V5Pt [C2/m] was studied in hybrid DFT (HSE06) (remark: without LO-TO splitting), where its ω_max(Γ) equals 366 cm⁻¹.
LiTaF6 [C2/m] was studied in r2SCAN+D3(BJ) (remark: without LO-TO splitting), where its ω_max(Γ) equals 711 cm⁻¹.
Zn2CdTe3 [Cmc21] was studied in DFT (r2SCAN) (remark: without LO-TO splitting), where its ω_max(Γ) equals 178 cm⁻¹.
Be2Cd2SeS3 [Pm] was studied in DFT (PBEsol) (remark: without LO-TO splitting), where its ω_max(Γ) equals 568 cm⁻¹.
Rb2WOCl5 [I4mm] was studied in DFT (PBEsol) (remark: without LO-TO splitting), where its ω_max(Γ) equals 949 cm⁻¹.
Measurements on unstrained MgSiO3 (R-3) find a highest zone-centre phonon of 802 cm⁻¹ (powder, 293 K, Raman spectroscopy). Within PET-OMat-S (machine-learned potential), MgSiO3 post-perovskite [Cmcm] (shear strain of +1.12% between the [010] and [100] directions) (remark: without LO-TO splitting) is found to have an ω_max(Γ) of 785 cm⁻¹.
Within r2SCAN+D3(BJ), ScInS3 [P21/m] (+0.75% axial strain in the [010] direction) (remark: without LO-TO splitting) is found to have an ω_max(Γ) of 385 cm⁻¹.
Ag2Zn [I4/mmm] was studied in hybrid DFT (HSE06) (remark: without LO-TO splitting), where its ω_max(Γ) equals 158 cm⁻¹.
BaTiMnP2O [Pmmm] was studied in hybrid DFT (HSE06) (remark: doubtful; without LO-TO splitting), where its ω_max(Γ) equals 555 cm⁻¹.
Within vdW-DF2, Hf2SnSSe5 [Cm] (+2% uniaxial strain along [010]) (remark: without LO-TO splitting) is found to have an ω_max(Γ) of 282 cm⁻¹.
Ti4MoPd3 [P4/mmm] was studied in PET-MAD-S 1.6 (machine-learned potential) (remark: without LO-TO splitting), where its ω_max(Γ) equals 288 cm⁻¹.
Within CHGNet 0.3.0 (machine-learned potential), WC-type RuB (remark: without LO-TO splitting) is found to have an ω_max(Γ) of 317 cm⁻¹.